formula & symmetry & case & theory & remark & result & measured \\
\hline
ordered Sn$_{0.0625}$Ge$_{0.1875}$Si$_{0.75}$ & #160 & - & PET-MAD-S 1.6 (machine-learned potential) & - & single-crystal elastic constant C44 43.29 GPa; polycrystalline Poisson's ratio ν (Hill average) 0.246; empirical Vickers hardness estimate 7.337 GPa; polycrystalline longitudinal sound velocity 6.654 km/s; transverse wave speed c$_{T}$ in a polycrystalline solid 3.860 km/s; Debye temperature from elastic constants 459.1 K & - \\
Li3 P1 Te4 & #121 & - & PET-OMAD-S (machine-learned potential) & doubtful: it relaxed to a cell whose proportions differ from the given one's by over 8% & single-crystal elastic constant C44 11.88 GPa & - \\
Li2AgAl & Fm-3m & - & DFT (PBE) & - & single-crystal elastic constant C44 48.78 GPa; polycrystalline Poisson's ratio ν (Hill average) 0.316 & - \\
Na2 Te1 & #194 & at 0.5 GPa & MACE-MPA-0+D3(BJ) (machine-learned potential) & - & single-crystal elastic constant C44 18.32 GPa; polycrystalline Poisson's ratio ν (Hill average) 0.302; polycrystalline longitudinal sound velocity 3.596 km/s; transverse wave speed c$_{T}$ in a polycrystalline solid 1.915 km/s; Debye temperature from elastic constants 216.5 K & - \\
Al1 Co1 & #221 & on the lattice of TiCo & DFT (PBE) & - & single-crystal elastic constant C44 88.32 GPa; highest spin moment of any atom 0.000 μ_B; polycrystalline Poisson's ratio ν (Hill average) 0.213; polycrystalline longitudinal sound velocity 5.773 km/s; transverse wave speed c$_{T}$ in a polycrystalline solid 3.487 km/s; Debye temperature from elastic constants 484.4 K & unstrained Al1 Co1 (Pm-3m): Debye temperature = 630 K (calorimetric, adiabatic low-temperature calorimetry) \\
Al2 Ni1 & #225 & on the lattice of AuAl2 & DFT (PBEsol) & - & single-crystal elastic constant C44 37.23 GPa; highest spin moment of any atom 0.000 μ_B; polycrystalline Poisson's ratio ν (Hill average) 0.186; polycrystalline longitudinal sound velocity 5.234 km/s; transverse wave speed c$_{T}$ in a polycrystalline solid 3.249 km/s; Debye temperature from elastic constants 406.9 K & - \\
GaAl3O6 & R-3 & - & MACE-MPA-0+D3(BJ) (machine-learned potential) & - & single-crystal elastic constant C44 72.57 GPa & - \\
Al3 Rh1 & #221 & - & DFT (PBEsol) & - & single-crystal elastic constant C44 49.92 GPa; polycrystalline Poisson's ratio ν (Hill average) 0.345; polycrystalline longitudinal sound velocity 6.312 km/s; transverse wave speed c$_{T}$ in a polycrystalline solid 3.067 km/s; Debye temperature from elastic constants 422.8 K & - \\
Co2 Ni1 Ru1 Si8 & #123 & - & SevenNet-l3i5 (machine-learned potential) & - & single-crystal elastic constant C44 54.99 GPa; polycrystalline Poisson's ratio ν (Hill average) 0.429; polycrystalline longitudinal sound velocity 6.316 km/s; transverse wave speed c$_{T}$ in a polycrystalline solid 2.223 km/s; Debye temperature from elastic constants 316.1 K & - \\
Co2 Ir1 Ta1 & #123 & - & PET-OMat-S (machine-learned potential) & - & single-crystal elastic constant C44 187.9 GPa; polycrystalline Poisson's ratio ν (Hill average) 0.249; polycrystalline longitudinal sound velocity 5.467 km/s; transverse wave speed c$_{T}$ in a polycrystalline solid 3.159 km/s; Debye temperature from elastic constants 442.5 K & - \\
ordered Ga$_{0.5}$Al$_{2.5}$N$_{2}$As & #156 & - & PET-OMAD-S (machine-learned potential) & - & single-crystal elastic constant C44 50.40 GPa; polycrystalline Poisson's ratio ν (Hill average) 0.323; polycrystalline longitudinal sound velocity 6.793 km/s; transverse wave speed c$_{T}$ in a polycrystalline solid 3.472 km/s; Debye temperature from elastic constants 481.1 K & - \\
ordered In$_{0.8}$Al$_{0.2}$N & #160 & - & PET-OMAD-S (machine-learned potential) & - & single-crystal elastic constant C44 46.32 GPa & - \\
Al2 Cu1 Pt1 Ru2 & #123 & - & SevenNet-0 (machine-learned potential) & - & single-crystal elastic constant C44 72.25 GPa; polycrystalline Poisson's ratio ν (Hill average) 0.386 & - \\
Co1 Hf4 Ir3 Sb4 & #215 & - & DFT (PBEsol) & - & single-crystal elastic constant C44 80.49 GPa; polycrystalline Poisson's ratio ν (Hill average) 0.295; polycrystalline longitudinal sound velocity 4.610 km/s; transverse wave speed c$_{T}$ in a polycrystalline solid 2.485 km/s; Debye temperature from elastic constants 304.9 K & - \\
ordered InP$_{0.5}$As$_{0.5}$ & #115 & - & DFT (PBEsol) & - & single-crystal elastic constant C44 38.95 GPa; polycrystalline Poisson's ratio ν (Hill average) 0.293; empirical Vickers hardness estimate 4.450 GPa; polycrystalline longitudinal sound velocity 4.389 km/s; transverse wave speed c$_{T}$ in a polycrystalline solid 2.375 km/s; Debye temperature from elastic constants 264.1 K & - \\
BaSrBiCl & P4/mmm & - & BLYP & doubtful & single-crystal elastic constant C44 9.64 GPa; polycrystalline Poisson's ratio ν (Hill average) 0.239; polycrystalline longitudinal sound velocity 2.990 km/s; transverse wave speed c$_{T}$ in a polycrystalline solid 1.750 km/s; Debye temperature from elastic constants 167.1 K & - \\
wurtzite InAs & #186 & - & DFT (PBE) & - & single-crystal elastic constant C44 20.62 GPa; polycrystalline Poisson's ratio ν (Hill average) 0.286; empirical Vickers hardness estimate 3.737 GPa; polycrystalline longitudinal sound velocity 3.926 km/s; transverse wave speed c$_{T}$ in a polycrystalline solid 2.149 km/s; Debye temperature from elastic constants 231.2 K & InAs (F-43m): Poisson's ratio = 0.282 (isotropic average of measured elastic constants), Knoop hardness = 381 kgf/mm² (300 K), longitudinal speed of sound = 4.35 km/s, transverse speed of sound = 2.35 km/s; InAs (sphalerite, F-43m): Debye temperature = 249 K (0 K) \\
Au1 Cu1 Hf2 Si4 & #115 & - & PET-MAD-S 1.6 (machine-learned potential) & - & single-crystal elastic constant C44 91.02 GPa & - \\
TaTe4 & P4/mcc & - & DFT (PBE) & - & single-crystal elastic constant C44 11.82 GPa & - \\
C1 Fe3 Ga1 & #221 & - & DFT (PBEsol) & - & single-crystal elastic constant C44 73.33 GPa; highest spin moment of any atom 1.090 μ_B; polycrystalline Poisson's ratio ν (Hill average) 0.313; polycrystalline longitudinal sound velocity 7.003 km/s; transverse wave speed c$_{T}$ in a polycrystalline solid 3.655 km/s; Debye temperature from elastic constants 559.8 K & - \\
wurtzite CdTe & - & - & bond-order (force field) & - & single-crystal elastic constant C44 14.08 GPa; polycrystalline Poisson's ratio ν (Hill average) 0.313; polycrystalline longitudinal sound velocity 3.152 km/s; transverse wave speed c$_{T}$ in a polycrystalline solid 1.643 km/s; Debye temperature from elastic constants 168.8 K & CdTe (F-43m): longitudinal speed of sound = 3.08 km/s; CdTe (cubic, F-43m): Debye temperature = 160 K; CdTe (zincblende, F-43m): Poisson's ratio = 0.41, transverse speed of sound = 1.7 km/s (300 K) \\
Al1 Hf1 N3 Zr1 & #156 & - & MACE-MPA-0 (machine-learned potential) & - & single-crystal elastic constant C44 103.1 GPa; polycrystalline Poisson's ratio ν (Hill average) 0.294; polycrystalline longitudinal sound velocity 6.545 km/s; transverse wave speed c$_{T}$ in a polycrystalline solid 3.532 km/s; Debye temperature from elastic constants 528.0 K & - \\
Co2 Sr1 & #227 & - & DFT (PBEsol) & - & single-crystal elastic constant C44 18.95 GPa; highest spin moment of any atom 1.389 μ_B; polycrystalline Poisson's ratio ν (Hill average) 0.408; polycrystalline longitudinal sound velocity 3.830 km/s; transverse wave speed c$_{T}$ in a polycrystalline solid 1.506 km/s; Debye temperature from elastic constants 200.2 K & - \\
Au2 Sc1 & #191 & at 3 GPa & MACE-MPA-0 (machine-learned potential) & - & single-crystal elastic constant C44 8.82 GPa; polycrystalline Poisson's ratio ν (Hill average) 0.446; polycrystalline longitudinal sound velocity 3.070 km/s; transverse wave speed c$_{T}$ in a polycrystalline solid 0.956 km/s; Debye temperature from elastic constants 121.3 K & - \\